SC16 GaAs, Bi_As, substitution level 1/16 / r2SCAN50 (remark: doubtful) / calculated largest spacing between adjacent energy levels near the Fermi level: 1.419 eV / calculated energy gap between occupied and unoccupied states: 1.419 eV; vs measured: undoped GaAs (ZnS type, F-43m): band gap 1.35 eV (298 K)
LaAlTa2O8 (space group No. 8) / r²SCAN / calculated largest spacing between adjacent energy levels near the Fermi level: 3.858 eV / calculated energy gap between occupied and unoccupied states: 3.858 eV
SiO2 (space group No. 122), Ga_Si, substitution level 1/16 / HSE / calculated largest spacing between adjacent energy levels near the Fermi level: 6.692 eV / calculated energy gap between occupied and unoccupied states: 0.337 eV / cell spin magnetic moment: 1 μ_B / maximum atom-resolved spin moment: 0.160 μ_B; vs measured: undoped SiO2 (amorphous, fused silica): band gap 9.0 eV (298 K)
BaMo6Te6 (space group No. 174), neutral Te_Mo (site 1 of 2), cell size N_atoms = 26 / HISS / calculated largest spacing between adjacent energy levels near the Fermi level: 0.434 eV / calculated energy gap between occupied and unoccupied states: 0.434 eV
LuBiO3 (space group No. 62), Sb_Bi, with 25% antimony / HSE / calculated largest spacing between adjacent energy levels near the Fermi level: 3.900 eV / calculated energy gap between occupied and unoccupied states: 3.900 eV
Rb2PtBr2I4 (space group I4/mmm), Se substituting for Br, 1 in 8 / MN15 (remark: doubtful: the cell's symmetry or starting geometry may have kept it from a lower structure) / calculated largest spacing between adjacent energy levels near the Fermi level: 2.409 eV / calculated energy gap between occupied and unoccupied states: 2.409 eV
Na2LiTaS4 (space group P-42m) / HSE / calculated largest spacing between adjacent energy levels near the Fermi level: 4.180 eV / calculated energy gap between occupied and unoccupied states: 4.180 eV
MgY2HfO6 (space group P21/c), N substituting for O (site 3 of 3), 1 in 24 / r2SCAN0 (remark: doubtful) / calculated largest spacing between adjacent energy levels near the Fermi level: 3.924 eV
LiNbO3-type MgTiO3, Zr_Ti, substitution level 1/8 / B3PW91 / calculated largest spacing between adjacent energy levels near the Fermi level: 5.323 eV / calculated energy gap between occupied and unoccupied states: 5.323 eV; vs measured: undoped MgTiO3 (R-3): band gap 3.7 eV (298 K)
β-ZnC2O4, Ag_Zn, substitution level 1/4 / DD-r2SCANH (remark: doubtful) / calculated largest spacing between adjacent energy levels near the Fermi level: 3.807 eV
CdZnS2 (space group No. 119) / DD-RSH-CAM / calculated largest spacing between adjacent energy levels near the Fermi level: 3.090 eV / calculated energy gap between occupied and unoccupied states: 3.090 eV
RbNaCuP (space group No. 11), neutral Rb_Na, cell size N_atoms = 32 / DD-r2SCANH / calculated largest spacing between adjacent energy levels near the Fermi level: 1.859 eV / calculated energy gap between occupied and unoccupied states: 1.859 eV
chalcopyrite AgAlSe2, Pd_Ag, substitution level 1/10 / HSE / calculated largest spacing between adjacent energy levels near the Fermi level: 1.742 eV / calculated energy gap between occupied and unoccupied states: 1.742 eV / cell spin magnetic moment: 1 μ_B / maximum atom-resolved spin moment: 0.651 μ_B; vs measured: undoped AgAlSe2 (I-42d): band gap 2.55 eV
Sr3Ca5LuAs6 (space group No. 157), intermediate pair configuration / HSE / calculated largest spacing between adjacent energy levels near the Fermi level: 2.102 eV
ScTlGeBr6 (space group No. 149) / DD-RSH-CAM / calculated largest spacing between adjacent energy levels near the Fermi level: 4.705 eV / calculated energy gap between occupied and unoccupied states: 4.705 eV
MgZn5S3Se3 (space group No. 8), P_S (next to 2 Mg and 2 Zn), with 16.7% phosphorus / r²SCAN / calculated largest spacing between adjacent energy levels near the Fermi level: 2.182 eV / calculated energy gap between occupied and unoccupied states: 0.000 eV